1. CaV2O6 (C2/m, monoclinic), (010) surface plane, 3.7 Å film: PBE ionization energy 7.22 eV
2. ordered W0.5Mo0.5S0.5Se1.5 (P3m1, trigonal), P_Se center (site 3 of 3), under -2% of biaxial strain in the (0001) plane, 1 in 12: PET-OMat-S+D3(BJ) (machine-learned potential) substitution energy 0.76 eV
3. WMoSi4, (100) film, about 8 Å thick ({001} on the underlying tetragonal axes), with Al for the outermost Si: LDA work function 3.25 eV
4. RuSbAs (Pmn21), Mn substituting for Ru, under -1% of biaxial strain in the (010) plane (on the ordered crystal's own axes), 12.5% Mn: mBJ net spin moment of the cell 3 μB, largest spin moment on one atom 2.806 μB
5. Al3AsSb2 (P3m1, trigonal), neutral Al_i center, 36-atom cell: LAK calculated widest gap near the Fermi level 0.734 eV, calculated gap between filled and empty levels 0.000 eV
6. LaRu3Si2 (P6/mmm): PBE lattice constant a 5.700 Å, lattice constant c 3.593 Å; vs experiment: a = 5.676, c = 3.558 Å (powder XRD at room temperature)
7. Ta2O5 (Cmmm, orthorhombic), neutral V_O center (site 1 of 3), 28-atom cell, Ta-rich: PET-OMAD-S (machine-learned potential) formation energy 2.10 eV
8. zinc-blende GaAs (F-43m): HSE06@PBE calculated widest gap near the Fermi level 1.204 eV, calculated gap between filled and empty levels 1.204 eV; vs experiment: band gap = 1.43 eV (bulk)
9. ordered Si0.5Ge0.25Sn0.25 (R3m, rhombohedral): LDA (remark: doubtful: it includes the strain energy of another functional's geometry) formation energy 0.11 eV per atom
10. In6P3Sb2As (P31m): PET-OMAD-S+D3(BJ) (machine-learned potential) longitudinal speed of sound in a polycrystal 4.011 km/s, transverse speed of sound in a polycrystal 2.036 km/s, elastic Debye temperature 224.3 K
11. Ge4H, two-dimensional structure, with Br for the outermost H: WC ionization energy 5.06 eV
12. Ga5BiAl2O12 (R3, rhombohedral): PBE (remark: doubtful: the cell and its end members may not have kept one structure) energy of mixing from Bi3AlO6 and Ga3AlO6 in the R3 structure 58.84 meV/atom